| Compound | Space group | System | Functional | Remark | Result | lab value |
|---|---|---|---|---|---|---|
| BAs | F-43m | As vacancy at the coherent twin boundary on (111), a rotation twin, charge +1 | r2SCAN (VASP) | not checked against measurements; uncertain by about 0.005 eV from the potential step across the fault | dopant segregation energy at the site closest to the fault plane, taken from the side of the polar fault with the lower dopant energy, negative values meaning segregation is favored 0.077 eV; minimum segregation energy over sites near the planar fault, for the side of the polar fault on which the defect has the lower energy, negative if bound to the fault 0.004 eV | - |
| OsLu3 | Pnma | r2SCAN cell and atomic positions, with b > a > c | r2SCAN with spin–orbit coupling + Boltzmann transport with a constant mean free path | not checked against measurements | transverse orbital magnetoresistance ratio averaged over three axes for field times mean free path of 100 T nm 3.9 %; transverse orbital magnetoresistance ratio averaged over three axes for field times mean free path of 1000 T nm 110 %; longitudinal orbital MR ratio [ρ(B) − ρ(0)]/ρ(0) at Bℓ = 100 T nm, three-axis mean 1.6 %; longitudinal orbital MR ratio [ρ(B) − ρ(0)]/ρ(0) at Bℓ = 1000 T nm, three-axis mean 35 % | - |
| gas-phase dissociation InMe2(SiMe3)⁻ → InMe2⁻ + SiMe3 | - | - | ωB97M-V//ωB97X-D3(BJ) | not checked against measurements | dissociation energy D_0 1.92 eV | - |
| W(110)/monoclinic HfO2(010)/W(110) with an excess of 5.6 O atoms nm⁻² | - | O atom (bonded to 2 Hf at 2.02 to 2.05 Å and 1 W at 2.05 Å; 1.9 Å into the monoclinic HfO2(010) from the electrode's outer plane) in a stack | PBEsol ΔSCF on r2SCAN geometries | atoms' shifts narrowly missed their lab check; one small model of the interface; the shift's zero is unsure by a few tenths of an eV | oxygen 1s binding energy minus its average over the monoclinic HfO2(010) region 3 to 5.5 Å away from the metal -0.17 eV; O 1s ΔBE (initial-state part, ref. mean BE in m-HfO2(010) at 3–5.5 Å from the metal) 0.30 eV; O 1s binding-energy shift due to final-state screening, relative to the mean line in the monoclinic HfO2(010) at distances of 3 to 5.5 Å from the metal -0.47 eV | - |
| ZnGaInO4 | P2/m | pair made of H at an interstitial site and N at the O position (H(i)–N(O)), Ga and Zn ordered in rows, charge 0, on the O site with 2 Ga at 1.90 Å and 2 Zn at 1.99 to 2.34 Å, atom: O with 1 Ga at 1.99 Å and 3 In at 2.19 to 2.28 Å, 2.2 Å from the defect | r2SCAN ΔSCF | such values missed their lab check | ΔEB(O 1s) relative to the same site in the perfect lattice -0.21 eV; O 1s core-level binding energy shift relative to the average over O sites in the perfect crystal -0.31 eV; initial-state component of the oxygen 1s XPS chemical shift, referenced to the same crystallographic site in the defect-free host -0.14 eV; final-state contribution to the O 1s core-level shift relative to the same site in the perfect crystal -0.07 eV | - |
| atomic Cl adsorbed on Mo(321) precovered with 9.0 Cl per nm² | - | 1.11 nm² cell | rev-vdW-DF2 | the layer rearranges into a higher form than its reference, and a lower one may exist | net Bader charge of the adsorbate -0.51 e; work function shift upon adsorption 0.09 eV; highest unscaled harmonic adsorbate frequency ω_max 277 1/cm | - |
| wurtzite GaN | P63mc | Re at the Ga position (Re(Ga)), spin state with total moment 2 μB for defect charge +2 and 1 μB for defect charge +1 | HISS | from an extrapolated curve; such barriers missed their lab check, and real ones can be far lower | classical activation energy for electron capture at charge +2, from the CC diagram 0.64 eV | - |
| otherwise adsorbate-free Al0.5Ga0.5As(110) surface | - | reaction CH3* + H* → CH4(g) (recombinative desorption) at two bonded surface atoms (Ga-CH3 and As-H), in-plane supercell area 1.36 nm² | RPBE//r2SCAN+rVV10 | not checked against measurements; one random arrangement of the alloy | overall reaction energy, products separated -0.70 eV; ΔEr to the adsorbed product state, prior to desorption -0.56 eV; desorption energy E_des (gaseous product) -0.14 eV | - |
| the gas-phase ion-pair formation e⁻ + AlBr3(NHMe2) → AlBr2(NHMe2)⁺ + Br⁻ + e⁻ | - | - | B2GP-PLYP-D3(BJ)//ωB97X-D3(BJ) | not checked against measurements | thermodynamic threshold (T = 0 K) 7.14 eV | - |
| zinc blende BN | - | C at the N position (C(N)), defects of charge -1 at 1 × 10²⁰ cm⁻³, no scattering by free electrons or holes | PBEsol (partly with r2SCAN force constants) + T-matrix and Boltzmann transport | the same calculation in r2SCAN missed its lab check on dopants that give free carriers | average phonon-defect scattering rate at 3 THz due to the mass difference only 0.00058 ns⁻¹; average phonon-defect scattering rate at 4 THz due to the mass difference only 0.0019 ns⁻¹; average phonon-defect scattering rate at 6 THz due to the mass difference only 0.010 ns⁻¹; average phonon-defect scattering rate at 8 THz due to the mass difference only 0.034 ns⁻¹; average phonon-defect scattering rate at 12 THz due to the mass difference only 0.21 ns⁻¹; average phonon-defect scattering rate at 16 THz due to the mass difference only 0.99 ns⁻¹ | - |
| NiHf2P | P21/m | r2SCAN cell and atomic positions, with c > a > b | HSE06 + Boltzmann transport with a constant mean free path | the same calculation in r2SCAN missed its lab check; so anisotropic that a polycrystal's value can lie far from the mean | nH(295 K) from the magnitude of the mean Hall coefficient 1.31 ×10²² cm⁻³; 295 K Hall mobility per nm of MFP 2.18 cm2/V·s | - |
| the gas-phase dissociative electron attachment e⁻ + ReOF3 → ReOF2 + F⁻ | - | - | ωB97M-V//ωB97X-D3(BJ) | not checked against measurements | thermodynamic threshold (T = 0 K) 0.70 eV | - |
| gas-phase reaction [GaCl2Br]2 → 2 GaCl2Br | - | - | r2SCAN-D4//PBE0-D3(BJ) | - | 298 K dissociation enthalpy 94.4 kJ mol⁻¹ | - |
| an adlayer of OH on Al/Co-terminated CoAl(110) | - | 0.91 nm² cell | rev-vdW-DF2 | not checked against measurements; the surface itself rearranges; the program warned about an electronic state | ΔEf per adsorbate at 13.2 nm^-2 vs. H2O(g) and H2(g), mean -0.87 eV | - |
| single gas-phase pair of neutral Ag and La atoms | - | lowest electronic state obtained, classical binary collision, repulsive part of the potential only, energy in the centre-of-mass frame | scalar-relativistic ωB97M-V | not checked against measurements | diffusion cross-section Q⁽¹⁾ at E = 100 eV 5.29 Å²; diffusion cross-section Q⁽¹⁾ at E = 300 eV 3.49 Å²; diffusion cross-section Q⁽¹⁾ at E = 1000 eV 2.03 Å²; diffusion cross-section Q⁽¹⁾ at E = 3000 eV 1.10 Å² | - |
| W(CH3)6* + H* → W(CH3)5* + CH4* on Si-terminated tetragonal WSi2(112) | - | - | rev-vdW-DF2 | this method puts whole depositions too far uphill | reaction energy E_rxn, non-interacting separate adsorbates -1.17 eV | - |
| LuPdIn | P-62m | - | GGA-PBEsol | - | lattice parameter a 7.5929 Å; c lattice constant 3.6571 Å | a = 7.62, c = 3.692 Å (room-temperature powder XRD) |
| HfO2 | Pca21 | B on O's site, on the 4a site with 3 Hf + 1 O neighbours at a mean 2.21 Å | HSE | - | maximum stable charge state 5 e; lowest value of q among the stable charge states -3 e | - |
| In-Ga-Zn oxide (amorphous, 1:4:1 metal atomic ratio) | - | O atom (neighbours Ga at 1.87 Å (which has 4 O), Ga at 1.92 Å (4 O), Ga at 2.12 Å (5 O); 3.95 Å from the defect) at an O vacancy (charge +2; the missing O was bonded to 1 In and 2 Ga; nearest metals Ga at 2.4 Å, In at 2.5 Å, Ga at 2.9 Å, Ga at 2.9 Å and Ga at 3.3 Å) | HSE06 ΔSCF on r2SCAN geometries | not checked against measurements; a learned potential made the glass; without the cell's charged background, about 0.2 eV higher per unit of positive charge | ΔEB(O 1s) with respect to the pristine-film O average 0.23 eV | - |
| bare a-Al2O3 | - | reaction MoCl5 → MoCl4* + Cl* at a full inhibitor layer of (dimethylamino)trimethylsilane (bound by SiMe3(NMe2) → SiC4H12N* + CH3*; 0.9 per nm²), 1.11 nm² supercell, gas pressure 10 Pa | transition-state theory on optB88-vdW//r2SCAN+rVV10 | not checked against measurements; an unconfirmed saddle; one patch of a glass that a learned potential made; with estimated vibrations | Arrhenius activation energy at 400 °C, relative to the adsorbed state 0.65 eV; lg(k/s⁻¹) for the reaction starting from the adsorbed state, 400 °C 8.3; decadic logarithm of the reverse reaction rate constant, k in s⁻¹, at 400 °C 8.9; log10 of the site-normalised forward rate (s⁻¹) at 400 °C, reverse step neglected 4.1 | - |
| slab model of the tetragonal Hf0.5Zr0.5O2 (100) surface (P42/nmc, free-standing, 8 cation layers) | - | hkl relative to a 3.6 Å × 3.6 Å × 5.2 Å cell, alternating Hf and Zr cation planes, each surface covered with 5 H2O per 37 Å² cell | LDA on r2SCAN+rVV10 geometries | not checked against measurements | ΔE vs. bulk m-phase (P21/c) and free H2O at 0 K -320.3 meV per cation; energy of the uncleaved crystal above the bulk monoclinic phase (space group P21/c) 84.5 meV per cation | - |
| dissociative electron attachment to gas-phase IrO2Br yielding IrO2⁻ + Br | - | - | PBE0-D3(BJ)//ωB97X-D3(BJ) | not checked against measurements | thermodynamic threshold (T = 0 K) -0.40 eV | - |
| HfSiO4 on Si(001) | - | O atom (bonded to 2 Si at 1.64 to 1.65 Å with an angle of 141°; 4.1 Å from the defect's centre; 0.1 Å into the Si from the interface) at a Si dangling bond (backed by three Si) (charge 0; spin moment 1 μB; 0.7 Å into the Si from the interface) in a stack | r2SCAN ΔSCF on HSE06 geometries | atoms' shifts narrowly missed their lab check; one small model of the interface; the mean of any spin-split line; includes this model's interface dipole | oxygen 1s binding energy minus its average over the interior of the amorphous HfSiO4 lacking the defect -0.37 eV | - |
| bare (111)-oriented iridium surface | - | surface Ir atom (bonded to 9 Ir, and to S of the adsorbate; 0.1 Å above the adsorbate-free surface's top heavy atom) beside intact adsorbed H2S, adsorbed at an areal density of 0.98/nm² | r2SCAN+rVV10 | at best metastable, as a reacted form is lower | shortest Ir–Ir bond length 2.74 Å; max. Ir-Ir bond distance 2.75 Å; Ir–S bond length to the adsorbate 2.32 Å | - |
| otherwise H-covered 4H-SiC(0001) | - | reaction CH3Cl(g) → CH3* + Cl* (dissociative adsorption) at two neighbouring top atoms (bare Si and bare Si), 0.98 nm² cell | transition-state theory on HSE06-D3(BJ)//r2SCAN+rVV10 | r2SCAN+rVV10 missed its lab check on barriers; a spin crossing wasn't calculated; its electronic state is in doubt | lg(r/s⁻¹) per free surface site, gas → TS, 1 Torr, 1100 °C 4.0; lg(r/s⁻¹) per free surface site, gas → TS, 1 Torr, 1350 °C 4.1; lg(r/s⁻¹) per free surface site, gas → TS, 1 Torr, 1600 °C 4.2 | - |
| bare TiSi2 (001) substrate (C54 phase) | - | surface Ti atom (bonded to 8 Si, and to O of the adsorbate; level with the adsorbate-free surface's top heavy atom; one of 2 alike) beside intact adsorbed CF3COOH, adsorbed at an areal density of 0.64/nm² | RPBE ΔSCF on r2SCAN+rVV10 geometries | its lab check passed, but had no case like this; the thin slab distorts; the surface is metastable, as it has a lower form; its calibration, in a metal, may not carry over | titanium 2p3/2 electron binding energy below the Fermi level after calibration against a single experimental peak 453.91 eV | - |
| an O vacancy in amorphous In-Ga oxide (In:Ga = 3:1) | - | - | HSE06 + transition-state theory with r2SCAN prefactors | a learned potential made the glass; not checked against measurements | standard deviation across samples of the Arrhenius activation energy of defect diffusion, charge state +2, 100 to 400 °C 0.21 eV | - |
| gas-phase dissociation GaMe2I⁻ → GaMeI⁻ + CH3 | - | - | ωB97M-V//ωB97X-D3(BJ) | not checked against measurements | dissociation energy D_0 1.65 eV | - |
| wurtzite AlN alloyed with In at 33.3% of the cation sites | - | (0001)-oriented film at 0% biaxial strain, single Al32In16N48 special quasirandom structure | GGA-PBEsol | the same calculation in r2SCAN+rVV10 missed its lab check | high-frequency dielectric constant perpendicular to the c axis 5.48; high-frequency dielectric constant parallel to the c axis 5.75 | - |
| perovskite-structured PbTiO3 | - | Cm phase, (001) film biaxially strained by -1%, pseudocubic setting with a ≤ b | GGA-PBEsol | not checked against measurements; functionals give different space groups; the cell is polar, so this may be a frozen ferroelectric's response | point-charge polarization with formal ionic charges 44.5 μC cm⁻² | - |
| In-Ga-Zn oxide (amorphous, 3:2:1 metal atomic ratio) | - | O atom (bonded to 2 In and 1 Ga; to 2 In, 1 Ga and 1 Zn without the defect; 2.56 Å from the defect) at interstitial H (charge -1; as H on metal; nearest metals Ga at 1.8 Å, In at 2.0 Å, Zn at 2.4 Å, In at 2.5 Å and Ga at 2.8 Å) | r²SCAN | such values missed their lab check; a learned potential made the glass; usually not the lowest form at this charge; includes a lasting rearrangement of the glass | ¹⁷O quadrupolar coupling constant C_Q 3.26 MHz; electric field gradient asymmetry parameter 0.57 | - |
| densified vitreous SiO2 | - | one triplet O2 molecule, at one cell's bottleneck, in a ring of 8 Si and 8 O atoms, centred 1.65 Å from the nearest atom of the undisturbed glass, closest contact O to O 2.43 Å, at the transition state | r2SCAN+rVV10 | the glass is a bond-switching model; the search can miss sites where the gas takes an electron or reacts | Bader charge q_mol of the molecule -0.06 e; fraction of the free-molecule spin retained on the molecule 0.97; bond distance within the molecule 1.225 Å; largest shift in position of a host atom 1.00 Å; strain energy stored in the glass 0.69 eV; ΔE_strain remaining in the host after gas removal 0.08 eV | - |